First-principles data

Sb4Te (R-3m), (0001) surface | r²SCAN+D4 | vacuum work function: 5.13 eV
TcSi2 (I4/mmm, No. 139) | r²SCAN | volume per atom: 12.9 A^3/atom
KCuU2V2O12 (Pc) | r²SCAN | shear modulus of elasticity: 13 GPa | elastic modulus (E): 36 GPa
Ti5AlB8 (P6_3/mmc, No. 194) | r²SCAN | net spin moment: 0.00 μ_B/atom
TlSe-type In0.5Ga0.5Se | r²SCAN+rVV10 | formation energy from the elements: -0.58 eV per atom
ErMo15C8 (P1, No. 1) | PBEsol | volume per atom: 12.5 A^3/atom
MnSi2 (I4/mmm), dilute As solute | r²SCAN | E_sol(As): 1.26 eV | dissolution energy of arsenic at saturation: 1.50 eV | As impurity relaxation volume Ω_rel: 5.8 Å^3 | change in heat of solution ΔH_sol on going from the elemental reference to saturation: 0.25 eV
lead zirconate (Amm2, No. 38), start: r²SCAN, carriers: electrons | G0W0 from r²SCAN | me* (G0W0, lightest direction): 0.35 m_0 | G0W0 electron effective mass along the heaviest direction: 0.49 m_0 | assured DOS mass md* for electrons from G₀W₀: 0.66 m_0 | G0W0 Fermi surface complexity factor for electrons: 2.1 | assured electron complexity factor (G0W0): 2.1
cobalt diantimonide (P2_12_12, No. 18) | r²SCAN | net spin moment: 0.00 μ_B/atom
As2OS2(0 1 0) surface (P2_1/c, No. 14), against: water | r²SCAN+rVV10 | semilocal ionization energy: 6.01 eV | electron affinity at the semilocal level: 3.48 eV
Mo3IrPtB3 (R3m, No. 160) | r²SCAN | formation energy from the elements: -0.15 eV per atom
RhGe (Pm-3m) | r²SCAN | calculated Eg: 0.00 eV; vs experiment: RhGe (P213): band gap 0 eV (a metal, no gap)
YZr2Ta3C6 (C2/m) | r²SCAN | formation energy from the elements: -0.80 eV per atom
CsGe(1 1 0) surface (P-43n, No. 218) | r²SCAN | γ_surf: 0.25 J/m²
SrHf2ZrN4(0001) surface (R-3m, No. 166) | r²SCAN | γ_surf: 1.14 J/m²
LuRh (Pm-3m), elements: metals | r²SCAN | lowest E_f (antisite pair): 4.24 eV